First-principles data

When Cs2NaNiF6 [C2/m, no. 12] is calculated with r2SCAN+U, the formation energy is -2.7 eV per atom.
When CoBeB [Imma, no. 74] is calculated with the learned potential PET-OMATPES, at its own relaxed structure and not DFT's, the volume in a learned potential, at its own relaxed structure is 8.00 Å³ per atom, the formation energy in a learned potential, at its own relaxed structures is -0.094 eV per atom and the energy above rivals in a learned potential, at its own relaxed structures is 179 meV per atom.
We ran r2SCAN meta-GGA on SrCaY2O5 [Cmcm, no. 63] and found that its computed band gap is 4.0 eV.
We ran r2SCANh on La2ZnHfO6 [P21/c, no. 14] and found that its net magnetic moment is 0.0 μB per atom.
We ran HSE06 hybrid DFT on SrF2 [P42/mnm] and found that its computed band gap is 8.4 eV.
We ran r2SCAN meta-GGA on NaMo6Se2S6 [R-3, no. 148] and found that its density is 5.40 g/cm³, its cohesive energy is 4.65 eV/atom and its states at Fermi level is 0.541 per eV per atom.
We ran r2SCAN meta-GGA on ScTiCu3Al [R3m, no. 160] (no spin) and found that its formation energy is -0.3 eV per atom.
Measurements on BiBO3 (P21/c) find a volume of 13.07 Å³/atom (diffraction). When BiBO3 (bismuth orthoborate) [R3m, no. 160] is calculated with r2SCAN+D4, the volume is 12 Å³ per atom.
We ran r2SCAN meta-GGA on Li2LuScO4 [P2/c, no. 13] and found that its formation energy is -3.2 eV per atom.
We ran DFT (PBE) on CsHIF7 [P-1, no. 2] and found that its net magnetic moment is 0.0 μB per atom.
When Li2WO4 [I-42d] (start: r²SCAN) is calculated with G₀W₀@r2SCAN, the least direct gap by G0W0 from r2SCAN is 7.93 eV and the excess of the least direct gap over the band gap by G0W0 from r2SCAN is 0.03 eV.
When CsMnCrS2 [Cccm, no. 66] is calculated with r2SCAN meta-GGA, the net magnetic moment is 0.0 μB per atom.
We ran r2SCAN meta-GGA on YGaWO6 [P312, no. 149] and found that its shear modulus is 70 GPa and its Young's modulus is 185 GPa.
When CeCoPa2O8 [P42/nnm] is calculated with r2SCAN+U, the net magnetic moment is 0.0 μB per atom.
When MnThI6 [C2/m, no. 12] is calculated with r2SCAN+U, the formation energy is -1.2 eV per atom.
In the lab, CeCuGe (P63/mmc) shows a saturation moment per atom of 0.4 μB (powder, 4.2 K, magnetization to 35 T extrapolated to zero field). We ran r2SCAN meta-GGA on CeCuGe [P63/mmc, no. 194] (remark: the magnetic order is undecided) and found that its net magnetic moment is 0.3 μB per atom.
When Be(CN)2 [P-43m, no. 215] is calculated with DFT (PBE), the volume is 15 Å³ per atom.
Experiment gives CsI (Pm-3m) a volume of 47.62 Å³/atom (diffraction). We ran r2SCAN+rVV10 on rock-salt caesium iodide and found that its volume is 56 Å³ per atom.
We ran DFT (PBE) on Co3Cl [I4/mmm, no. 139] and found that its net magnetic moment is 1.3 μB per atom.
We ran r2SCAN+rVV10 on Ba2BiH [P4/nmm, no. 129] (gap: HSE06, wavelength: 589, thickness: 500) and found that its computed Kane energy of the transition across the least direct gap is 1.47 eV.
When Pd3Sb [Pmmn, no. 59] is calculated with r2SCAN meta-GGA, the density is 11.29 g/cm³, the energy above competing phases is 41 meV/atom, the cohesive energy is 4.10 eV/atom and the states at Fermi level is 0.54 per eV per atom.
When Cs4Ge3Br12 [R-3m, no. 166] is calculated with r2SCAN+rVV10, the net magnetic moment is 0.0 μB per atom.
When NaPF6 [Fm-3m] is calculated with DFT (PBE), the formation energy is -2.7 eV per atom.
When AgAuTe2 [I-42d, no. 122] is calculated with r2SCAN+rVV10, the formation energy is 0.1 eV per atom.